formula & symmetry & case & functional & volume [Å³/atom] & lab value \\
\hline
C3H20N4Te10 & Fmm2, orthorhombic & - & r²SCAN+rVV10 & 18.5 & - \\
Mo5 Ta2 & I4/mmm, tetragonal & - & r²SCAN+SOC & 16.2 & - \\
SrCrF4 & I4/mcm & spins alternating (101) planes & r2SCAN & 14.7 & SrCrF4 (I4/mcm): volume = 14.64 Å³/atom (diffraction) \\
Pt3 S8 Sn1 & C2/m, monoclinic & - & rev-vdW-DF2 & 19.7 & - \\
infinite-layer SrCuO2 & - & uniaxially strained by +0.75% along [001] & CHGNet 0.3.0 (machine-learned potential) & 13.6 & - \\
Mo1 Pd1 Ti2 & P4/mmm, tetragonal & - & HSE06 & 15.6 & - \\
Nb1 W1 & R-3m, rhombohedral & - & vdW-DF-cx & 17.1 & - \\
WSe2 & P-6m2 & at 2 GPa & LDA & 20.6 & WSe2 (P63/mmc) at ambient pressure: volume = 20.26 Å³/atom (diffraction) \\
B20 MnSi & P213 & at 10 GPa & SevenNet-0 (machine-learned potential) & 11.0 & MnSi (P213) at ambient pressure: volume = 11.84 Å³/atom (diffraction) \\
SrCaTi2O6 & I-42m & - & r2SCAN & 11.6 & - \\
N4 Ru1 Ti2 Zr1 & P-6m2, hexagonal & - & SevenNet-l3i5 (machine-learned potential) & 10.7 & - \\
Cu1 Mn1 Sc2 Si4 & Amm2, orthorhombic & -1.2% biaxial strain parallel to (001) & r2SCAN & 14.2 & - \\
C12H12Cl4N2Ni & P-1, triclinic & - & r²SCAN+D3(BJ) & 11.1 & - \\
bismuthinite (Bi2S3) & Pnma & -3% uniaxial strain along [001] & CHGNet 0.3.0+D3(BJ) (machine-learned potential) & 23.0 & unstrained Bi2S3 (Pnma): volume = 24.91 Å³/atom (diffraction) \\
As3 Ga1 In3 P1 & P4/mmm, tetragonal & +1.2% biaxial strain parallel to (001) & PBEsol & 21.5 & - \\
Co1 F4 Pb1 & C2/m, monoclinic & - & SevenNet-0 (machine-learned potential) & 15.9 & - \\